Calculated properties

Formula, Symmetry, Case, Functional, Remark, Result, observed
tetragonal CsRb3F2Br2, I4/mmm, -, DFT (PBE), without LO-TO splitting, highest Γ-point phonon frequency 128 cm^-1, -
tetragonal CsKAgInCl6, P4/nmm, -, DFT-LDA, doubtful: it includes the strain energy of another functional's geometry, relative energy vs. F-43m ordering 34.25 meV per atom, -
Na3Ag2F5, R-3m, -, SevenNet-l3i5 (machine-learned potential), without LO-TO splitting, highest Γ-point phonon frequency 347 cm^-1, -
orthorhombic SnSi3Ge4, Amm2, -, DFT (PBEsol), doubtful: it includes the strain energy of another functional's geometry, formation energy from the elements 0.1 eV atom⁻¹, -
cubic PtSi, P2_13, -, DFT (r2SCAN), -, DOS near E_F (about ±0.2 eV) 0.183 states/eV per atom, -
GdH3O3, P63/m, -, DFT (PBE), -, a 6.415 angstrom; length of lattice vector c 3.621 angstrom; mass density 5.359 g/cm3; average nearest-neighbor distance 1.187 angstrom; minimum first-shell distance around Gd 2.465 angstrom; maximum first-shell Gd–neighbour separation r_max 2.816 angstrom, "a = 6.3, c = 3.61 Å (hexagonal), density 5.56 g/cm³"
W3NbS6Se2, P3m1, -, GFN1-xTB (tight binding), -, C33 92.34 GPa; C44 4.68 GPa; Hill-averaged Poisson ratio 0.310, -
orthorhombic Ga2AlP2As, Imm2, -, DFT (PBEsol), -, polycrystalline shear modulus in the Voigt-Reuss-Hill approximation 47.40 GPa; Young's modulus (Voigt–Reuss–Hill average) 118.8 GPa; hole effective mass m_h* harmonically averaged over directions 0.218 mₑ, -
rhombohedral InGa4N5, R3m, "(0001) biaxial strain, ε = +1.5%", DFT (PBEsol), -, volume 13 Å3/atom, -
VMn, Pm-3m, -3% biaxial strain in the (001) plane, DFT (PBEsol), -, volume 11 Å3/atom, unstrained VMn (Pm-3m): volume 12.19 Å³/atom (diffraction)
trigonal MoReS3Se, P3m1, -, DFT (r2SCAN), doubtful: it includes the strain energy of another functional's geometry, formation energy from the elements -0.6 eV atom⁻¹, -
monoclinic Ba2LaNbO6, C2/m, -, DFT (PBE), -, electron band mass 0.79 mₑ, -
tetragonal CsInCl4, P4_2/nmc, "(001) biaxial strain, ε = -2.25%", HSE06@PBE, -, theoretical energy band gap 5.1 eV, -
B2 NiAl, Pm-3m, "(001) biaxial strain, ε = -0.75%", DFT (PBEsol), without LO-TO splitting, highest Γ-point phonon frequency 306 cm^-1, -
Ta3Al5, P4/mmm, -, DFT (PBEsol), -, formation energy from the elements -0.2 eV atom⁻¹, -
tetragonal PbSe, I4/mmm, -, rVV10, -, volume 30 Å3/atom, "PbSe (Fm-3m): volume 28.67 Å³/atom (298 K, diffraction)"
Mo6AgPt, Pm-3, -, DFT (PBEsol), -, mass density 11.89 g/cm3; average nearest-neighbor distance 2.548 angstrom; a 4.970 angstrom; average distance from the Ag site to its 12 nearest neighbors 2.781 angstrom, -
TiS2, P-3m1, +1% biaxial strain in the (0001) plane, PBE+D3(BJ), -, lowest optical phonon frequency at Γ (imaginary shown as negative) 155.3 cm^-1, -
trigonal Cu2ZnSnO4, P-3m1, -, revTPSS, -, DOS near E_F (about ±0.2 eV) 0.585 states/eV per atom, -
HfSiO4, Cmmm, +2.4% biaxial strain in the (100) plane, DFT (PBE), -, ⟨ε_∞⟩ 4.336; direction-averaged n(0) 2.082, unstrained HfSiO4 (phase not stated): electronic permittivity 3.8
Ba4HfCr3O12, Cmmm, -, PBE+U, -, formation energy from the elements -2.8 eV atom⁻¹, -
orthorhombic InAlN2, Pmn2_1, at 3 GPa, MACE-MPA-0 (machine-learned potential), -, volume 13 Å3/atom, -
FeCr2O4, Fd-3m, "+2% uniaxial strain along [110], other dimensions held", DFT (PBEsol), doubtful, DOS near E_F (about ±0.4 eV) 0.451 states/eV per atom; spin polarization ratio near the Fermi energy 88.83 %, -
tetragonal V4NiSn, P4/mcc, -, DFT (PBE), -, volume 15 Å3/atom, -